Simulation summary

DD-RSH-CAM with spin-orbit coupling predicts that W$_{3}$TeF$_{16}$ [P1] has a calculated bandgap energy of 2.62 eV.
HSE06 predicts that Ti$_{2}$HfO$_{6}$ [C2/m] has a calculated bandgap energy of 4.69 eV.
HSE06 predicts that PbO [Im-3] has a calculated bandgap energy of 3.31 eV. Experiment gives PbO (tetragonal alpha-PbO (litharge), P4/nmm) a band gap of 1.8 eV (single crystal, reflectivity).
HSE06 gives PtZn$_{34}$HgTe$_{36}$ [Cm] a calculated bandgap energy of 0.54 eV.
HSE06 predicts that RuAlO$_{4}$ [P2$_{1}$/c] has a calculated bandgap energy of 1.76 eV.
r²SCAN gives NaSb(PO4)2 [C2/m] a calculated bandgap energy of 3.42 eV.
HSE06 predicts that In$_{2}$C$_{3}$N$_{6}$ [P312] has a calculated bandgap energy of 2.44 eV.
G0W0 with spin-orbit coupling predicts that CdNa$_{2}$O$_{2}$ [C2/c] has a calculated bandgap energy of 2.84 eV.
GW (G0W0 from HSE06) predicts that SnCd$_{15}$Ge$_{16}$N$_{32}$ [P1] (start: HSE06) has a calculated bandgap energy of 1.08 eV.
r2SCAN+rVV10 predicts that La$_{2}$Se$_{2}$S [Pnma] has a calculated bandgap energy of 1.06 eV.
HSE06 gives KGdCuWO6 [P21] a calculated bandgap energy of 3.67 eV.
r2SCANh gives beta-Bi$_{2}$O$_{3}$ a calculated bandgap energy of 2.79 eV. When it is measured, the band gap is 2.58 eV (β, tetragonal).
HSE06 gives SnMg$_{14}$Se$_{16}$ [I4/mmm] a calculated bandgap energy of 1.41 eV.
HSE06 gives Cu$_{3}$Cs$_{3}$P$_{2}$ [R-3m] a calculated bandgap energy of 1.86 eV.
r²SCAN gives TaRhSr$_{2}$O$_{6}$ [P2$_{1}$/c] a calculated bandgap energy of 1.64 eV.
r²SCAN predicts that MgCaSrBaSi$_{2}$O$_{8}$ [P3m1] has a calculated bandgap energy of 5.75 eV.